Compound; Symmetry; Case; Theory; Remark; Volume per atom [Å³/atom]; lab value
AuBiF4; Cmmm; -; RPBE; doubtful: it relaxed to a cell whose proportions differ from the given one's by over 8%; 20.2; -
ZrO2; Pca21; -1% biaxial strain in the (001) plane; rigid-ion Morse (force field); -; 11.3; unstrained ZrO2 (Pca21): volume = 11.28 Å³/atom (diffraction)
bcc In; -; -; PET-OMat-S (machine-learned potential); -; 27.7; In (I4/mmm): volume = 26.02 Å³/atom (diffraction)
InN; P6₃/mmc; -; GFN1-xTB (tight binding); -; 15.2; InN (P63mc): volume = 15.39 Å³/atom (diffraction)
NaTiO3; P4mm; -; PW91; -; 13.6; -
AgBiGe₂P₄; I-4; biaxially strained by -1% in the (001) plane; DFT (PBE); -; 23.9; -
TiB12C2; R-3m; -; PET-OMAD-S (machine-learned potential); -; 7.6; -
MnFe₂Pd₃Ni₆; Pm; -; MACE-MPA-0 (machine-learned potential); -; 12.6; -
In₂YAlN₄; P3m1; -; DFT (PBEsol); -; 14.8; -
Ti₃MoSi₄; Pmmm; -; DFT-LDA; -; 13.8; -
Pb₅S₂Se₂Te; Amm2; -; DFT (PBEsol); -; 28.5; -
CaSnO3; R-3; at 3 GPa; DFT (PBE); -; 13.5; CaSnO3 (R-3) at ambient pressure: volume = 13.29 Å³/atom (diffraction)
MoZrTe₄; P-6m2; -; optB88-vdW; -; 29.7; -
ordered Sn₀.₂₅Ge₀.₁₂₅Si₀.₆₂₅; P-42m; -; DFT (PBEsol); -; 23.6; -
hexagonal MnNiGe; P63/mmc; +1.5% uniaxial strain along [1-100]; DFT (PBE); -; 12.8; -
TiGeSi₂N₄O₂; P1; -; DFT (PBEsol); -; 13.3; -
AgIn; P4/mmm; biaxially strained by +1.2% in the (001) plane; r²SCAN+D4; -; 20.4; -
WVS3Se; P3m1; -; PBE+D3(BJ); -; 17.6; -
ZrGeO4; Pmmn; -; rigid-ion Morse (force field); -; 10.9; ZrGeO4 (I41/a): volume = 10.41 Å³/atom (diffraction)
LuYAl₂O₆; Imm2; -; r2SCAN meta-GGA; -; 10.0; -
W3MoS8; P-6m2; -; rVV10; -; 18.6; -
Pd₄Au₃Ag; C2/m; biaxially strained by +3% in the (100) plane; DFT (PBE); -; 16.9; -
ordered Hf₀.₇₅Zr₀.₂₅O₂; I-42m; biaxially strained by +1.2% in the (100) plane; PET-OMAD-S (machine-learned potential); -; 11.1; -
NiPt; R-3m; -; SevenNet-0 (machine-learned potential); -; 13.5; -
Ca₂Cd₂AlAs; P-6; biaxially strained by +1% in the (0001) plane; DFT (PBEsol); -; 23.3; -
HgCl; I4/mmm; -; SevenNet-0+D3(BJ) (machine-learned potential); -; 27.9; volume = 27.35 Å³/atom (diffraction)
Ga₅AlN₆; Cm; at 7.5 GPa; BLYP+D3(BJ); -; 11.1; -
In2AlN3; P-3m1; +2.4% uniaxial strain along [11-20]; MACE-MPA-0 (machine-learned potential); -; 11.6; -
ZnTe; P6₃mc; -; PBE+D3(BJ); -; 28.6; ZnTe (F-43m): volume = 28.08 Å³/atom (diffraction)
ScAlTa2O8; P2; -; r2SCAN meta-GGA; -; 10.9; -
CaH2; Fm-3m; at 1.5 GPa; AM05; -; 12.7; CaH2 (Pnma) at ambient pressure: volume = 12.23 Å³/atom (293 K, diffraction)
IrCo2; P3m1; -; MACE-MPA-0 (machine-learned potential); -; 12.4; -